| Compound | Symmetry | Case | Functional | Remark | Result | lab value |
|---|---|---|---|---|---|---|
| NiPt | R-3m | (10-10) surface, 6.2 Å film | DFT-PBEsol | - | E_surf 2.30 J/m² | - |
| Sr2RuSnO6 | I4/m | - | DFT-r2SCAN | not the ground state | maximum local spin moment 1.161 μ_B | - |
| ordered Al0.5In0.25Ga0.25Se | - | ultrathin sheet | HSE06@PBE | doubtful | IP 6.35 eV | - |
| HfPt2S6 | P-31m | ultrathin sheet, 2 layers | PBE+D3(BJ) | - | cleavage energy E_cl 0.39 J/m² | - |
| β-Si3N4 | P63/m | - | DFT (LDA) | doubtful: it includes the strain energy of another functional's geometry | ΔH_f -1.40 eV/atom | formation enthalpy = -828 kJ/mol (powder, 298.15 K, fluorine combustion calorimetry) |
| HfMoFe2Sb2 | R3m | - | DFT-PBE | - | harmonic mean of the directional hole effective masses 1.744 m_e | - |
| γ-TiAl | P4/mmm | In substituting for Al, 1 in 16 | PET-MAD-S 1.6 (machine-learned potential) | - | substitution energy 0.48 eV | - |
| ordered Cd0.5Zn0.5Te | R3m | neutral tellurium-site vacancy (next to 1 Cd and 3 Zn), 28-atom cell, from the pure elements | DFT-PBE | - | defect formation enthalpy ΔH_f 2.45 eV | - |